Simulation summary

When RbYMnTe3 (Cmcm) is calculated with HSE06, the computed energy band gap is 2.20 eV.
When monoclinic NaAlTeS (C2/c) is calculated with evGW0, the computed energy band gap is 4.04 eV.
We ran LDA on AuAl (Pnma) and found that its computed energy band gap is 0.00 eV. In the lab, AuAl (monoclinic B31, P21/m) shows a band gap of 0 eV (metallic, no gap).
When tetragonal zinc silicon arsenide (ZnSiAs2) (P-42c) is calculated with G0W0 with spin-orbit coupling, the computed energy band gap is 1.01 eV. When ZnSiAs2 (I-42d) is measured, the band gap is 1.74 eV (experimental pseudodirect gap quoted from Landolt-Börnstein).
We ran HSEsol on monoclinic Mg2CdSe3 (Cc) and found that its computed energy band gap is 2.79 eV.
When CuPt-type InGaP2 is calculated with HSE06, the computed energy band gap is 1.54 eV. When it is measured, the band gap is 1.85 eV (CuPt-ordered, 298 K, ordered alloy, smallest gap observed).
We ran HSE06 on triclinic Ca18HfSn11O42 (P1) and found that its computed energy band gap is 4.59 eV.
We ran HSE06 on Na2Sr3O4 (R-3m) and found that its computed energy band gap is 4.73 eV.